Calculated properties

At the r²SCAN level, the (120) surface of NaFeO2 (Fdd2) shows an ionization energy of 4.14 eV. At the derived from r2SCAN and from AFQMC on cohesion (with the RPA's size correction) level, Be3WN4 (Pmc2_1) shows a cohesive energy by AFQMC per volume of 0.644 eV/Å³. According to r²SCAN, MgAl3O (P4/nmm) has a net magnetic moment of 0.00 μB/atom. At the r²SCAN level, Ti3NbGe2 (P-62m) shows a formation energy of -0.58 eV/atom. According to r²SCAN, LuB3O6 (Pca2_1) has a formation energy of -2.89 eV/atom. According to ab initio molecular dynamics (r2SCAN, at a learned potential's melting point), SmPd3Al9 (R32) (temperature: melting, phases: both) has a volume of the crystal at the calculated melting point, by ab initio dynamics of 18.50 Å³ per atom. At the r²SCAN level, YZrO2N (Ibca) shows a net magnetic moment of 0.00 μB/atom. According to r2SCAN+U, Mn2GeWO6 (P21/c) has a lead of parallel spins over the best other order of -61.8 meV per magnetic atom. At the r2SCAN+rVV10 level, Ni3SnTe4 (P-3m1) shows a formation energy of -0.26 eV/atom. According to r²SCAN, Ca3ScAlSb4 (P1) has a net magnetic moment of 0.00 μB/atom. At the r²SCAN level, GdWB4 (P6/mmm) shows a net magnetic moment of 1.13 μB/atom. At the HSE level, K3Mg3Mn2Zn7P9 (P3m1) shows a calculated least direct gap of 1.14 eV. At the r²SCAN level, Mn7W2N9 (P2_1) shows a density of 6.49 g/cm³ and a cohesive energy of 5.13 eV/atom. At the r²SCAN level, Nb5TcO15 (Cc) shows a bulk modulus of 124 GPa. At the r²SCAN level, rutile-type RuO2 shows a formation energy of -1.19 eV/atom. When RuO2 (P42/mnm) is measured, the formation enthalpy is -305.1 kJ/mol (298 K, Kubaschewski thermochemical tables). At the r²SCAN level, K2CuMn2(SeH)Se3 (Aem2) shows a largest atomic moment of 4.14 μB, a magnetisation of 0.00 T and a lead of parallel spins over the best other order of -117 meV per magnetic atom.